DFT-r2SCAN predicts that VWSn$_2$ (space group P2/c) has a magnetic moment of 0.00 μB per atom.
r2SCAN+rVV10 gives MgZnPt$_2$S$_4$ (space group P-4m2) a magnetic moment of 0.00 μB per atom.
r2SCAN+rVV10 gives InGaS$_3$ (space group Cc) a magnetic moment of 0.00 μB per atom.
DFT-r2SCAN gives NaAuHfO$_3$ (space group Pmma) a magnetic moment of 0.00 μB per atom.
DFT-r2SCAN predicts that Ca$_2$WAl (space group P4/nmm) has a magnetic moment of 0.00 μB per atom.
DFT-r2SCAN predicts that Ba3Ca2O5 (space group P-3m1) has a magnetic moment of 0.00 μB per atom.
DFT-r2SCAN predicts that HfTi2N4 (space group C2/c) has a magnetic moment of 0.00 μB per atom.
DFT-r2SCAN gives NbPdZn2 (space group C2/m) a magnetic moment of 0.00 μB per atom.
r2SCAN+rVV10 predicts that Sn$_3$Se$_7$ (space group P1) has a magnetic moment of 0.00 μB per atom.
DFT-PBEsol gives Mn2VGa (space group Fm-3m) a magnetic moment of 0.48 μB per atom. In experiments on it, the net moment is 0.47 μB/atom (at 5 K, on a polycrystal).
DFT-r2SCAN gives NiGa$_2$ZrN$_4$ (space group Cm) (remark: the magnetic order is undecided) a magnetic moment of 0.13 μB per atom.
r2SCAN+rVV10 gives pyrite-type PtP$_2$ (space group Pa-3) a magnetic moment of 0.00 μB per atom.
DFT-r2SCAN gives Ti$_2$TaCN$_2$ (space group P-3m1) a magnetic moment of 0.00 μB per atom.
DFT-r2SCAN predicts that Sr$_3$YMoO$_6$ (space group R-3c) has a magnetic moment of 0.00 μB per atom.
DFT-r2SCAN predicts that VNiSb (space group I4/mmm) has a magnetic moment of 0.00 μB per atom.
r2SCAN+rVV10 predicts that Mn$_3$Te$_2$Cl$_4$ (space group Pnnm) has a magnetic moment of 0.00 μB per atom.
DFT-r2SCAN predicts that Y$_2$Ge$_3$N$_4$ (space group P-4m2) has a magnetic moment of 0.00 μB per atom.
DFT-r2SCAN predicts that HfMo$_3$O$_6$ (space group P2/m) (remark: the magnetic order is undecided) has a magnetic moment of 0.02 μB per atom.
DFT-r2SCAN gives Sc$_2$Ag$_3$Ge$_3$ (space group Imma) a magnetic moment of 0.00 μB per atom.
HSE06+D3 predicts that ErH2(BH4) (space group P-1) (remark: 4f moments left out) has a magnetic moment of 0.00 μB per atom.
r2SCAN+rVV10 gives Mn$_2$TeCl$_2$ (space group I-4m2) a magnetic moment of 0.00 μB per atom.
DFT-r2SCAN gives La3Rh2Pt (space group R-3) a magnetic moment of 0.00 μB per atom.
r2SCAN+rVV10 gives NiGaSbS$_4$ (space group Pbca) a magnetic moment of 0.00 μB per atom.
DFT-r2SCAN predicts that Co8Ge (space group R-3) has a magnetic moment of 1.65 μB per atom.
DFT-r2SCAN predicts that CsLiMgH$_4$ (space group P-6) has a magnetic moment of 0.00 μB per atom.
r2SCAN+rVV10 gives TaCo$_3$CuAs$_4$ (space group Pm) (remark: the magnetic order is undecided) a magnetic moment of 0.10 μB per atom.
DFT-r2SCAN gives Al$_3$C$_2$ (space group P-3) a magnetic moment of 0.00 μB per atom.
DFT-r2SCAN gives BeCN2 (space group Pna21) a magnetic moment of 0.00 μB per atom.
DFT-r2SCAN predicts that BaB5O7N (space group P21) has a magnetic moment of 0.00 μB per atom.
DFT-r2SCAN gives Lu$_2$ZnO$_4$ (space group P-3m1) a magnetic moment of 0.00 μB per atom.
DFT-r2SCAN gives Ni$_7$S$_{16}$ (space group R-3) (remark: the magnetic order is undecided) a magnetic moment of 0.09 μB per atom.
r2SCAN+rVV10 predicts that NbCO$_4$ (space group Cmm2) has a magnetic moment of 0.00 μB per atom.